First-principles data

crystal & space group & method & calculated band gap E$_g$ [eV] & experimental value \\
\hline
chalcopyrite-type CuPN$_2$ & - & DD-r2SCANH with spin-orbit coupling & 3.53 & - \\
2H-tungsten sulfoselenide & P6$_3$mc, #186 & HSE06 & 1.67 & WSeS (P3m1): optical gap = 1.9 eV (film, 1 layer, 0 K, photoluminescence) \\
BiKOSe & P4/nmm, #129 & HSE06 & 1.31 & - \\
Al$_2$TlLiTe$_4$ & I422, #97 & HSE06 & 2.35 & - \\
ZnLiSbO$_4$ & Imma, #74 & HSE06 & 3.36 & - \\
Ca$_2$TlSbTe$_4$ & C2/c, #15 & HSE06 & 1.50 & - \\
Li3YF6 & Pmn21 & HSE06 & 9.19 & - \\
GaCsH$_4$ & F$\bar{4}$3m, #216 & HSE06 & 5.84 & - \\
Pt$_4$B & R3c, #161 & r²SCAN & 0.00 & - \\
ZnCaAsH & P4/nmm, #129 & G0W0 with spin-orbit coupling & 1.90 & - \\
Hg2Sn3F14 & I4/m & HSE06 & 3.06 & - \\
wurtzite-stannite copper cadmium germanium sulfide & Pmn2$_1$, #31 & HSE06 & 1.68 & band gap = 2.05 eV (orthorhombic) \\
vacancy-ordered double perovskite cesium hafnium chloride & - & DD-r2SCANH with spin-orbit coupling & 7.27 & optical gap = 5.6 eV (powder, photoluminescence excitation maximum of the intrinsic 375 nm emission) \\
portlandite (calcium hydroxide) & - & an optimally tuned hybrid & 8.24 & - \\
GaCaSiN$_3$ & Cm, #8 & HSE06 & 4.78 & - \\
ScZn$_3$NaS$_5$ & P$\bar{3}$m1, #164 & r²SCAN & 1.93 & - \\
BaF$_6$ & I4$_1$/amd, #141 & r2SCAN+rVV10 & 2.51 & - \\
Cu$_3$YTe$_3$ & R$\bar{3}$, #148 & HSE06 & 1.25 & Cu3YTe3 (trigonal, P-3): band gap = 0.72 eV (thermal gap from conductivity) \\
Cu$_2$Ca$_3$O$_4$Br$_2$ & I4/mmm, #139 & optB86b-vdW & 0.00 & - \\
Sr2TiGeO6 & P4/mmm & HSE06 & 3.33 & - \\
PdAsS & Pmn2$_1$, #31 & r²SCAN & 0.00 & - \\
InOI & Pmmn & DD-r2SCANH with spin-orbit coupling & 2.52 & - \\
Nb$_2$PdO$_6$ & Immm, #71 & r²SCAN & 0.42 & - \\
perovskite NiLiH$_3$ & - & r²SCAN & 0.00 & - \\
Zn3WO6 & R3 & HSE06 & 4.23 & - \\
thallium tetrachloroaurate & P4/mcc, #124 & HSE06 & 1.75 & - \\
Mn$_2$CaAsP & P2$_1$/m, #11 & r2SCAN+rVV10 & 0.12 & - \\
PdAgCsBr$_6$ & F$\bar{4}$3m, #216 & HSE06 & 0.00 & - \\
Cd$_2$Mg$_2$KAs$_3$ & P$\bar{4}$m2, #115 & PBEsol & 0.45 & - \\
CuGeI$_2$ & P$\bar{3}$m1, #164 & r2SCAN+rVV10 & 0.00 & - \\
InCaNaSb$_2$ & Cmc2$_1$, #36 & HSE06 & 0.51 & - \\
Be$_2$P$_2$S$_6$ & C2/m, #12 & r2SCAN+rVV10 & 2.42 & - \\